Formula & Space group & Case & Method & Remark & Result & experiment \\
\hline
HfZrH4 & C2/m, monoclinic & - & PBE & - & electronic DOS in a window of about ±0.2 eV centered on the Fermi energy 0.197 states/eV per atom & - \\
Ge3Si3N8 & R3 & C substituting for N (next to 3 Si), 1 in 16 & PBEsol & - & total spin magnetic moment of the cell 1 μ_B; maximum local spin moment 0.374 μ_B & - \\
SnSi3Ge4 & P3m1, trigonal & substitutional Al on the Sn site, 1 in 4 & PBEsol & - & a-axis lattice constant 3.978 angstrom; c lattice constant 13.27 angstrom; mean distance between the dopant and its 4 nearest neighbours 2.436 angstrom; atomic volume change ΔΩ/Ω_0 -1.319 % & - \\
VNbAs2Br2 & Cm, monoclinic & - & PBE+D3(BJ) & - & enthalpy of formation -0.42 eV atom⁻¹ & - \\
Ti2WSi3Ge3 & C2, monoclinic & - & r²SCAN & - & crystal density 7.364 g/cm³; mean nearest-neighbor separation 2.583 angstrom; a-axis lattice constant 4.791 angstrom; cell length b 8.301 angstrom; c lattice constant 6.598 angstrom; lattice parameter β (conventional cell) 90.14 deg & - \\
WSiC2 & R3m, rhombohedral & (11-20) slab, 4.6 Å film & PBEsol & - & electron work function 4.67 eV & - \\
Ta2O5 & Pmmn, orthorhombic & - & HSE06@PBE & - & calculated energy band gap 3.96 eV & Ta2O5 (Amm2): band gap = 4.0 eV (powder, diffuse reflectance) \\
Sb4Se3Te3 & P-1 & - & HSE06@PBE & doubtful: the k-points may have missed a band edge, or a crossing of bands & calculated ε(lowest unoccupied) − ε(highest occupied) 0.140 eV & - \\